DFT results

hafnium titanium telluride (Hf₂TiTe₆) (space group R3̄, No. 148) by rVV10 => volume per atom 30.3 Å³ per atom
intermetallic ScZrRuFe (space group F4̄3m, No. 216), -1.5% biaxial strain in the (001) plane by DFT-HSE06 => volume per atom 15.7 Å³ per atom
solid hydrogen peroxide (HO), +1.6% biaxial strain in the (110) plane by rVV10 => volume per atom 7.8 Å³ per atom; vs experiment: unstrained HO (P41212): volume 8.24 Å³/atom (diffraction)
tantalum nitride (TaN) (space group I4₁md, No. 109) by DFT-r2SCAN => volume per atom 10.8 Å³ per atom; vs experiment: TaN (P6/mmm): volume 11.28 Å³/atom (diffraction)
lead aluminum niobium oxide (Pb₂AlNbO₆) (space group Pmm2, No. 25) by SCAN+rVV10 => volume per atom 12.2 Å³ per atom
Li₃H₃I₂ClBr₃ (space group Cm, No. 8), +1% biaxial strain in the (001) plane by AM05 => volume per atom 27.0 Å³ per atom
GaS (space group R-3m) by rev-vdW-DF2 => volume per atom 21.8 Å³ per atom; vs experiment: GaS (P63/mmc): volume 21.57 Å³/atom (diffraction)
Zn2Mg2SeTe3 (space group R3m), +2% uniaxial strain along [11-20] by PET-MAD-S 1.6 (machine-learned potential) => volume per atom 29.5 Å³ per atom
ordered Sn₀.₂₅Si₀.₇₅ (space group Cm, No. 8) by TM => volume per atom 23.1 Å³ per atom
double perovskite Sr₂AlNbO₆ by DFT (LDA) => volume per atom 11.3 Å³ per atom
chalcopyrite CuBSe₂, +1% biaxial strain in the (001) plane by PET-MAD-S 1.6 (machine-learned potential) => volume per atom 17.1 Å³ per atom
silver aluminum selenide (AgAlSe₂) (space group P3m1, No. 156) by DFT-r2SCAN => volume per atom 21.4 Å³ per atom; vs experiment: AgAlSe2 (I-42d): volume 23.83 Å³/atom (diffraction)
titanium tantalum nitride (TiTa₃N₄) (space group P6̄m2, No. 187) by PET-OMAD-S (machine-learned potential) => volume per atom 10.4 Å³ per atom
zinc telluride (ZnTe) (space group P6₄22, No. 181), +1.2% biaxial strain in the (11-20) plane by bond-order (force field) (remark: doubtful: it relaxed to a cell whose proportions differ from the given one's by over 8%) => volume per atom 24.9 Å³ per atom; vs experiment: unstrained ZnTe (F-43m): volume 28.22 Å³/atom (diffraction)
Al₂TeSe₄ (space group I4/m, No. 87) by DFT-r2SCAN => volume per atom 26.9 Å³ per atom
intermetallic ZrTiAu (space group I4mm, No. 107) by DFT (LDA) => volume per atom 18.0 Å³ per atom